Simulation summary

Calculations on face-centered cubic Ir with LDA yield a V/N of 14.0 Å3/atom. Measurements on it find a volume of 14.15 Å³/atom (diffraction).
With LDA, we obtain for Al3InN4 in Pm-3m (at 6 GPa) (remark: without LO-TO splitting) a top zone-centre optical mode of 781 1/cm.
With RPBE+D3, we obtain for GaAl$_{5}$N$_{6}$ in P31m, No. 157 a conduction-band effective mass of 0.28 m_e.
With LDA, we obtain for Ni$_{2}$Cu$_{3}$Al$_{5}$ in P4/mmm, No. 123 a V/N of 11.9 Å3/atom.
With LDA, we obtain for GeP2Te4 in I-4m2 (at 4 GPa) a V/N of 23.6 Å3/atom.
With PBE+D3(BJ), we obtain for Na$_{2}$CdPb in F-43m, No. 216 a formation enthalpy of -0.17 eV atom⁻¹.
With r2SCAN, we obtain for Ru$_{6}$Ir in P-3m1, No. 164 (+1.6% (10-10) biaxial strain, out-of-plane dimension fixed) a ⟨d$_{NN}$⟩ of 2.672 Å, a shortest center-to-vertex distance in the Ru coordination polyhedron of 2.638 Å and a longest Ru–neighbour distance in the first coordination sphere of 2.754 Å.
With r2SCAN, we obtain for TiNb$_{3}$C$_{2}$N$_{2}$ in P3m1, No. 156 (+1% (0001) biaxial strain, out-of-plane dimension fixed) a ⟨d$_{NN}$⟩ of 2.223 Å, a shortest center-to-vertex distance in the N coordination polyhedron of 2.225 Å and a longest N–neighbour distance in the first coordination sphere of 2.308 Å.
With HSE06, we obtain for NaSi$_{2}$N$_{3}$ in Cmc2$_{1}$, No. 36 a theoretical minimum direct band gap of 5.815 eV.
With r2SCAN, we obtain for PbTiO$_{2}$Te in I4mm, No. 107 a V/N of 17.8 Å3/atom.
With PET-MAD-S 1.6 (machine-learned potential), we obtain for CdMg$_{5}$Te$_{6}$ in C2, No. 5 (uniaxial strain ∥ [010]: +1%) a V/N of 27.3 Å3/atom.
With PBEsol, we obtain for hcp Re in P6$_{3}$/mmc, No. 194 (+1.5% (0001) biaxial strain) an ε$_{⊥}$ (normal to the (0001) plane) of -1.111 %.
With PBE, we obtain for Hf$_{2}$Cd in I4/mmm, No. 139 a V/N of 21.9 Å3/atom.
With PBEsol, we obtain for IrSn2 in Fm-3m (at 3 GPa) a lowest zone-center optical phonon frequency (negative if imaginary) of 154.3 1/cm.
With r2SCAN, we obtain for La$_{4}$LuSc$_{3}$O$_{12}$ in P-1, No. 2 (uniaxial strain ∥ [001]: +2%) a ΔE vs. the undeformed cell of 2.834 meV per atom and a σ$_{uniaxial}$ (tensile > 0) of 3.479 GPa.
Calculations on Nb$_{2}$CN in R-3m, No. 166 with PBE yield a density of electronic states g(E) within roughly 0.2 eV on either side of the Fermi level of 0.435 states/eV per atom.
With PBE, we obtain for PdPtSi in P-62m, No. 189 a density of electronic states g(E) within roughly 0.2 eV on either side of the Fermi level of 0.181 states/eV per atom.
With r2SCAN, we obtain for Sr$_{2}$PbTi$_{3}$O$_{9}$ in P4/mmm, No. 123 (+0.5% (001) biaxial strain) (remark: doubtful) a hole effective mass (harmonic mean over directions) of 1.455 m_e.
With PBE0, we obtain for ordered ZnS$_{0.5}$Se$_{0.5}$ in P3m1, No. 156 a theoretical minimum direct band gap of 2.982 eV.
With r2SCAN, we obtain for TaMoSe$_{2}$Te$_{2}$ in P-6m2, No. 187 (uniaxial strain ∥ [1-100]: +2.4%) a density of electronic states g(E) within roughly 0.2 eV on either side of the Fermi level of 0.545 states/eV per atom.
With rev-vdW-DF2, we obtain for ordered MoSe$_{0.5}$Te$_{1.5}$ in P3m1, No. 156 (uniaxial strain ∥ [11-20]: +1.5%) a cell parameter a of 3.480 Å, a unit-cell edge length c of 13.75 Å, a ρ$_{calc}$ of 7.459 g/cc, a ⟨d$_{NN}$⟩ of 2.668 Å, a shortest center-to-vertex distance in the Se coordination polyhedron of 2.565 Å and a longest Se–neighbour distance in the first coordination sphere of 2.578 Å.
Calculations on TiTaAlC in P-3m1 with PET-OMat-S (machine-learned potential) yield a formation enthalpy of -0.65 eV atom⁻¹.
With LDA, we obtain for SnCd4SeTe4 in R3m a formation enthalpy of -0.30 eV atom⁻¹.
Calculations on PbGe$_{2}$Se$_{3}$ in P-3m1, No. 164 (+1.6% (0001) biaxial strain) with PBE yield a ΔE vs. the undeformed cell of 3.313 meV per atom and an average in-plane stress (σ$_{xx}$ + σ$_{yy}$)/2 (tensile > 0) of 1.358 GPa.